According to GGA-PBEsol, full-Heusler AlFe₂Nb (+1.5% biaxial strain in the (001) plane) has a volume of 12.8 Å³/atom.
At the GGA-PBE level, ordered Ge₂.₅Si₀.₅N₄ [R3̄m] shows a volume of 9.9 Å³/atom.
According to BLYP, La₃Sc [Imm2] (+2.4% uniaxial strain along [010]) has a volume of 36.5 Å³/atom.
At the MACE-MPA-0 (machine-learned potential) level, Sn3Si5 [P-43m] shows a volume of 25.7 Å³/atom.
At the GGA-PBEsol level, AlGaIn₂Se₆ [R3] (+0.75% uniaxial strain along [0001]) shows a volume of 23.2 Å³/atom.
At the GGA-PBE level, O₃SrTi [P4mm] shows a volume of 12.3 Å³/atom. As measured, O3SrTi (Pm-3m) has a volume of 11.91 Å³/atom (diffraction).
At the optB88-vdW level, BNa [P6₃/mmc] shows a volume of 14.9 Å³/atom.
At the GFN1-xTB (tight binding) level, AlGaIn₂N₄ [P3m1] (P3m1 order with 10% unlike pairs) shows a volume of 15.0 Å³/atom.
According to BLYP+U, Al₂Au₂Se₃Te [C2] has a volume of 28.7 Å³/atom.
At the GGA-PBE level, Al₂BaO₆Pb [R32] (at 4.5 GPa) shows a volume of 11.4 Å³/atom.
At the PET-OMat-S (machine-learned potential) level, wurtzite CSi (-1.5% uniaxial strain along [11-20]) shows a volume of 10.4 Å³/atom. In the lab, unstrained CSi (P63mc) shows a volume of 10.34 Å³/atom (diffraction).
At the PET-OMAD-S (machine-learned potential) level, InGa2P3 [P3m1] (+1% biaxial strain in the (0001) plane) shows a volume of 22.2 Å³/atom.
At the PET-MAD-S 1.6 (machine-learned potential) level, HfZr3N4 [C2/m] (-2% uniaxial strain along [100]) shows a volume of 11.9 Å³/atom.
According to GGA-PBEsol, spinel O₄SnZn₂ has a volume of 11.5 Å³/atom.
According to GGA-PBEsol, FFe₂N [R3m] has a volume of 10.8 Å³/atom.
According to GGA-PBE, Fe3GaN [Pm-3m] has a volume of 11.0 Å³/atom.
According to PET-OMAD-S (machine-learned potential), NbIrSi [Pnma] has a volume of 14.6 Å³/atom. When it is measured, the volume is 14.76 Å³/atom (diffraction).
According to GGA-PBEsol, stannite Cu₂GeHgS₄ has a volume of 19.5 Å³/atom. When it is measured, the volume is 19.84 Å³/atom (diffraction).
At the LDA level, Ag [C2/m] (+1.2% biaxial strain in the (001) plane) shows a volume of 16.4 Å³/atom. Experiment gives unstrained Ag (Fm-3m) a volume of 17.05 Å³/atom (293 K, diffraction).
According to PET-OMAD-S (machine-learned potential), C₂ScTlZn [P4̄m2] has a volume of 16.2 Å³/atom.
According to SevenNet-0+D3(BJ) (machine-learned potential), Al5InAs3P3 [P1] (+2.4% uniaxial strain along [100]) has a volume of 22.4 Å³/atom.
According to GGA-PBE, CaCu₂O₂ [I4₁/amd] has a volume of 13.5 Å³/atom.
According to rev-vdW-DF2, ordered CdS₀.₅Se₀.₅ [R3̄m] has a volume of 22.1 Å³/atom.
At the GGA-PBEsol level, AlGaN₄Sc₂ [P3m1] (-0.8% biaxial strain in the (0001) plane) shows a volume of 12.4 Å³/atom.
According to GGA-PBE, Al₅Cu₃ [Pm] (+2% uniaxial strain along [100]) has a volume of 14.6 Å³/atom.
According to GGA-PBE, KLaMgMoO₆ [F4̄3m] has a volume of 12.5 Å³/atom.
According to GGA-PBE, ordered Ga₀.₅Al₀.₅Sb [P4̄m2] has a volume of 30.1 Å³/atom.
At the r²SCAN level, Ca₂Cr₂O₅ [Pbam] (remark: not the ground state) shows a volume of 11.6 Å³/atom.
According to PET-MAD-S 1.6 (machine-learned potential), Mg₄SSe₂Te [P3m1] has a volume of 27.1 Å³/atom.
At the GGA-PBEsol level, HfMoSe₅ [I4mm] (at 3 GPa) shows a volume of 36.2 Å³/atom.
At the r²SCAN level, Hf7CN6 [R-3m] shows a volume of 11.6 Å³/atom.
According to PBE+D3, AlBN₂ [P6̄m2] (at 1.5 GPa) has a volume of 11.8 Å³/atom.